formula; symmetry; case; theory; remark; result; experiment
monoclinic VUCsO6; P2_1/c, monoclinic; -; DFT (r2SCAN); -; magnetic moment 0.00 μ_B/atom; -
Hf11N12; Cmcm; no spin; DFT (r2SCAN); -; "calculated density 13.16 g/cm3; energy of cohesion 7.42 eV/atom; N(EF) 0.217 per eV per atom"; -
Zn2P3N6; I-43m; -; DFT (r2SCAN); -; ΔEf -0.50 eV/atom; -
L21 AlHfPd2; -; (211) surface; DFT (r2SCAN); perhaps lowered by a distortion; surface formation energy 1.78 J m⁻²; -
NiSnO3; R3c; -; hybrid DFT (HSE06); -; "max. atomic moment 1.70 μB; volume magnetization μ0M 0.00 T; energy gain of the FM state over the most stable alternative spin configuration -15 meV per magnetic atom"; -
NiC4N6; P42/mnm; -; hybrid DFT (HSE06); -; computed direct band gap 4.34 eV; -
monoclinic WCuRbCs2SeS4; P2_1/m, monoclinic; -; r²SCAN+rVV10; -; "calculated density 4.03 g/cm3; signed distance to the hull of all other phases (positive above) 36 meV atom⁻¹; energy of cohesion 4.05 eV/atom"; -
rhombohedral V2NbC2; R-3m, rhombohedral; -; DFT (r2SCAN); -; compression modulus 243 GPa; -
hexagonal BSe; P6_3/mmc, hexagonal; -; vdW-DF-cx; -; magnetic moment 0.00 μ_B/atom; -
cubic Rh2Ce2O7; Fd-3m, cubic; -; DFT (r2SCAN); -; magnetic moment 0.00 μ_B/atom; -
Ba4Al6O12(O2); R3m; -; DFT (r2SCAN); -; "modulus of rigidity 35 GPa; Young's modulus E 92 GPa"; -
orthorhombic CsAsO3; Pbcm, orthorhombic; -; hybrid DFT (HSE06); -; computed direct band gap 5.15 eV; -
CoNi2B; Pnma; -; DFT (r2SCAN); -; "modulus of rigidity 89 GPa; Young's modulus E 237 GPa"; -
monoclinic NbO5As; P2_1/c, monoclinic; -; DFT (r2SCAN); -; ΔEf -2.11 eV/atom; -
monoclinic GaScO3; C2/m, monoclinic; -; hybrid DFT (HSE06); -; "Nv*K* (electrons, HSE06) 1; smallest principal electron effective mass (HSE06) 0.39 m₀; me* (HSE06, heaviest direction) 0.55 m₀; min[E_CB2(k) − E_CB1(k)] for k near the CBM (HSE06) 0.69 eV; assured Nv*K* for electrons (HSE06) 1; assured DOS mass md* for electrons from HSE06 0.45 m₀"; -
orthorhombic BiSr4LiTe3; Pbcm, orthorhombic; -; DFT (r2SCAN); -; ion-clamped dielectric constant (r²SCAN) 6.32; -
triclinic As23Se2S24Br23; P1, triclinic; -; HSE06+D3; -; magnetic moment 0.00 μ_B/atom; -
rhombohedral MoY6O12; R-3, rhombohedral; -; hybrid DFT (HSE06); -; computed Eg 3.84 eV; -
LiAlP2S6; C2; -; r²SCAN+rVV10; -; computed direct band gap 3.02 eV; -
tetragonal Rh5Sc3B2; P4/mbm, tetragonal; -; DFT (r2SCAN); -; average volume per atom 13.8 Å³ per atom; volume = 13.68 Å³/atom (diffraction)
rhombohedral CaC2; R-3m, rhombohedral; -; r²SCAN+rVV10; -; average volume per atom 13.8 Å³ per atom; CaC2 (P-1): volume = 16.32 Å³/atom (diffraction)
cubic GaNaCs2F6; Fm-3m, cubic; (111) surface; DFT (r2SCAN); -; IP 6.51 eV; -
Heusler Pd2HfSn; Fm-3m; (111) surface; DFT-PBEsol; -; surface formation energy 1.50 J m⁻²; -
orthorhombic Mn2GeO4; Pbam, orthorhombic; -; r²SCAN+U; -; "computed direct band gap 1.50 eV; computed band-gap energy (incl. SOC) 1.50 eV"; -
Sr2Ru3O8; C2/m; -; DFT (r2SCAN); -; ΔEf -1.81 eV/atom; -
KLaF4; I41/amd; -; DFT (r2SCAN); -; "elongation of the Wulff polyhedron 1; flatness of the minimum-surface-energy crystal shape 1; fraction of the Wulff shape covered by the predominant {hkl} family 91 %; mean surface energy of the equilibrium morphology 0.37 J m⁻²; energy of formation for a particle 5 nanometres in size -3.950 eV/atom; ECS sphericity 0.87"; -
monoclinic Al14BeSiC12; Cm, monoclinic; H_i; the study of a defect (r²SCAN, against HSE06's band edges); -; defect formation energy (DFE) with EF at the center of the band gap, under defect-favoring growth conditions 1.05 eV; -
orthorhombic Nb2CsO5; Pnma, orthorhombic; -; DFT (r2SCAN); -; average volume per atom 16.2 Å³ per atom; -
orthorhombic PtAc2N3; Immm, orthorhombic; (112) surface, alternative termination; r²SCAN+rVV10; -; surface formation energy 1.45 J m⁻²; -
rhombohedral SrSiB2O6; R-3, rhombohedral; -; G0W0@r²SCAN; -; computed G0W0 band gap 9.05 eV; -
trigonal Bi14Au14Ba13; P-3, trigonal; -; DFT (r2SCAN); -; ΔEf -0.87 eV/atom; -
monoclinic Ir7Rh2Ni2W5; Pm, monoclinic; -; DFT (r2SCAN); -; average volume per atom 14.1 Å³ per atom; -